{"compound": "rhombohedral YAlO3 (yttrium orthoaluminate)", "space_group": "R-3c", "method": "DFT (PBEsol)", "theoretical largest gap near E_F [eV]": 5.037, "theoretical energy of the lowest unoccupied state relative to the highest occupied state [eV]": 5.037}
{"compound": "tetragonal indium aluminum phosphide In3AlP4", "space_group": "P-42m", "system": "Pb_Al, biaxial ε_∥ = -2.4% on (001), doping level 1/4", "method": "r²SCAN+rVV10", "theoretical largest gap near E_F [eV]": 0.827, "theoretical energy of the lowest unoccupied state relative to the highest occupied state [eV]": 0.000, "measured": "In3AlP4 (alloy, P63mc): band gap 2.05 eV (nanostructure, 300 K, cathodoluminescence)"}
{"compound": "cubic CoAl2O4 (cobalt aluminate)", "space_group": "Fd-3m", "system": "Ag_Co, 1-in-8 replacement", "method": "hybrid DFT (HSE06)", "theoretical largest gap near E_F [eV]": 4.295, "theoretical energy of the lowest unoccupied state relative to the highest occupied state [eV]": 0.000, "total spin moment per cell [μ_B]": 2, "largest local magnetic moment (spin contribution) [μ_B]": 2.618, "measured": "CoAl2O4 (Fd-3m): band gap 3.9 eV (powder, nanostructure, diffuse reflectance)"}
{"compound": "rhombohedral PbSnSeTe", "space_group": "R3m", "system": "neutral V_Pb, 28-atom supercell", "method": "B3LYP", "theoretical largest gap near E_F [eV]": 0.971, "theoretical energy of the lowest unoccupied state relative to the highest occupied state [eV]": 0.376}
{"compound": "tetragonal AlP (aluminum phosphide)", "space_group": "I-4m2", "system": "Si_P, biaxial ε_∥ = -0.8% on (001), doping level 1/27", "method": "PBE0", "theoretical largest gap near E_F [eV]": 1.293, "theoretical energy of the lowest unoccupied state relative to the highest occupied state [eV]": 0.925, "total spin moment per cell [μ_B]": 1, "largest local magnetic moment (spin contribution) [μ_B]": 0.158, "measured": "undoped AlP (F-43m): band gap 2.5 eV"}
{"compound": "LiSrSb", "space_group": "Pnma", "method": "DFT (r2SCAN)", "theoretical largest gap near E_F [eV]": 1.050, "theoretical energy of the lowest unoccupied state relative to the highest occupied state [eV]": 1.050}
{"compound": "trigonal calcium silver arsenide CaAgAs", "space_group": "P31m", "system": "neutral V_As (next to 6 Ag and 3 Ca), 27-atom supercell", "method": "hybrid DFT (HSE06)", "theoretical largest gap near E_F [eV]": 0.225, "theoretical energy of the lowest unoccupied state relative to the highest occupied state [eV]": 0.000}
{"compound": "trigonal hafnium zirconium selenide HfZrSe4", "space_group": "P-3m1", "system": "neutral Hf_Zr, 24-atom supercell", "method": "hybrid DFT (HSE06)", "theoretical largest gap near E_F [eV]": 0.750, "theoretical energy of the lowest unoccupied state relative to the highest occupied state [eV]": 0.750}
{"compound": "monoclinic scandium indium nitride Sc3In2N5", "space_group": "C2/m", "system": "Ti_Sc (site 1 of 2), 1-in-9 replacement", "method": "hybrid DFT (HSE06)", "theoretical largest gap near E_F [eV]": 1.517, "theoretical energy of the lowest unoccupied state relative to the highest occupied state [eV]": 0.528, "total spin moment per cell [μ_B]": 1, "largest local magnetic moment (spin contribution) [μ_B]": 0.795}
{"compound": "orthorhombic SiO2 (silica)", "space_group": "Pna21", "method": "vdW-DF-cx", "theoretical largest gap near E_F [eV]": 5.875, "theoretical energy of the lowest unoccupied state relative to the highest occupied state [eV]": 5.875, "measured": "SiO2 (amorphous): band gap 8.8 eV (photoconductivity threshold taken as the gap)"}
{"compound": "Ga3Al3PAs5", "space_group": "P3m1", "method": "SCAN", "theoretical largest gap near E_F [eV]": 0.942, "theoretical energy of the lowest unoccupied state relative to the highest occupied state [eV]": 0.942}
{"compound": "BiSbSeTe2", "system": "neutral Sb_Bi in a sheet, 35-atom supercell", "method": "hybrid DFT (HSE06)", "theoretical largest gap near E_F [eV]": 1.124, "theoretical energy of the lowest unoccupied state relative to the highest occupied state [eV]": 1.124}
{"compound": "Sn3SiO8", "space_group": "Cmmm", "method": "DFT (r2SCAN)", "theoretical largest gap near E_F [eV]": 1.957, "theoretical energy of the lowest unoccupied state relative to the highest occupied state [eV]": 1.957}
{"compound": "trigonal indium aluminum phosphide InAlP2", "space_group": "P3m1", "method": "HSE06@PBE", "theoretical largest gap near E_F [eV]": 2.337, "theoretical energy of the lowest unoccupied state relative to the highest occupied state [eV]": 2.337, "measured": "Al0.5In0.5P (alloy, F-43m): smallest direct gap 2.69 eV (film, 5 K)"}
{"compound": "rhombohedral Ge5SiN8", "space_group": "R-3m", "system": "Al_Ge (4-fold site), 1-in-10 replacement", "method": "DFT (PBEsol)", "theoretical largest gap near E_F [eV]": 2.147, "theoretical energy of the lowest unoccupied state relative to the highest occupied state [eV]": 0.000}
{"compound": "HfO2", "space_group": "Pca21", "method": "HSE03", "theoretical largest gap near E_F [eV]": 5.838, "theoretical energy of the lowest unoccupied state relative to the highest occupied state [eV]": 5.838, "measured": "HfO2 (monoclinic, P21/c): band gap 5.7 eV"}